## Al1 Ga1 N2 Sc6 (Fm-3m, cubic)
LDA results
DOS within ~0.4 eV of EF: 0.419 states/eV per atom
maximum phonon frequency at Γ (simulation cell): 552.7 cm^-1

## As2 Ca2 Ga1 In1 (P4mm, tetragonal), at p = 3 GPa
HSE06 results
remark: without LO-TO splitting
top zone-centre optical mode: 272 cm^-1

## C2 Ge1 Si1 (P-6m2, hexagonal), at p = 4.5 GPa
DD-RSH-CAM results
computed lowest direct bandgap: 2.195 eV

## Al1 As2 Ga3 N2 (Cm, monoclinic)
PBEsol results
volume: 16.1 Å^3/atom

## Au4 Ni1 (I4/m, tetragonal)
MACE-MPA-0 (machine-learned potential) results
volume: 16.6 Å^3/atom

## In3GaP3As (Pm), -2.25% biaxial strain in the (001) plane
HSE06 results
computed VBM–CBM gap: 1.23 eV

## Ga1 W3 (Pm-3n, cubic)
LDA results
ΔHf: 0.01 eV per atom

## C2 F1 Hf3 (P-3m1, trigonal)
LDA results
DOS within ~0.2 eV of EF: 0.326 states/eV per atom

## Ag1 Ba1 Mg1 (P-6m2, hexagonal)
PBEsol results
Debye characteristic temperature from elastic data: 137.4 K

## Ag1 In1 Te2 (R3m, rhombohedral)
LDA results
volume: 31.7 Å^3/atom
measured: Ag1 In1 Te2 (I-42d): volume = 33.02 Å³/atom (diffraction)

## Bi2 La1 Y1 (R-3m, rhombohedral), under biaxial strain of +0.5% in the (10-10) plane
rev-vdW-DF2 results
DOS within ~0.2 eV of EF: 0.151 states/eV per atom
Fermi velocity averaged over the Fermi surface: 5.432 10⁵ m/s

## MgTiIrRh (F-43m)
r²SCAN results
remark: without LO-TO splitting
top zone-centre optical mode: 342 cm^-1

## ZnTiF6 (R-3)
r²SCAN results
minimum optical phonon frequency ω_min at the Γ point (imaginary modes negative): 102.3 cm^-1

## Al1 Ir1 (Pm, monoclinic)
r²SCAN+SOC results
DOS within ~0.2 eV of EF: 0.372 states/eV per atom

## Ga3 Mg1 Sr1 (I-4m2, tetragonal)
r²SCAN results
volume: 22.0 Å^3/atom

## wolframite-type ScTaO4 (P2/c, monoclinic), under biaxial strain of +1.5% in the (010) plane
r²SCAN results
volume: 11.8 Å^3/atom